First-principles data

Compound, Space group, Case, Method, Remark, Result, expt.
HfZrTi2O8, P-4m2, -, DFT (PBE), -, mean clamped-ion dielectric constant 6.735, -
WSiC2, R3m, "B dopant on a Si site, 1-in-7 replacement", DFT (PBEsol), -, unit cell dimension a 3.069 angstrom; cell parameter along the c axis 16.56 angstrom; avg. dopant–NN distance (4 neighbors) 1.706 angstrom; change in average atomic volume -2.418 %, -
Al2AsSb, R3m, "Zn substituting for Al (next to 3 As and 1 Sb), 1 in 16", DFT (PBEsol), -, ΔE_sub 0.6 eV, -
FeB-type lanthanum monosilicide, -, -, r2SCAN meta-GGA, -, volume 26 Å³ per atom, volume 25.16 Å³/atom (diffraction)
(1 0 1)-oriented strontium iron arsenide surface, I4/mmm, 11.3 Å thick film, DFT (PBE), doubtful, work function 4.2 eV, -
(11-20)-oriented Al5P2As3 surface, R3m, 4.0 Å thick film, DFT (PBE), -, average nearest-neighbor distance 2.361 angstrom; z_max − z_min of the slab's atomic positions 2.577 angstrom; min. internuclear distance 2.302 angstrom, -
Co5O8, F-43m, "Cu substituting for Co (4-fold site), 1 in 10", r2SCAN meta-GGA, doubtful: it includes the strain energy of another functional's geometry, ΔE_sub 1.2 eV, -
rock-salt AgBr, Fm-3m, "(001) surface, 11.7 Å film", HSE06@PBE, -, VBM depth below vacuum 6.5 eV, AgBr (Fm-3m): ionisation energy 6 eV (p-type)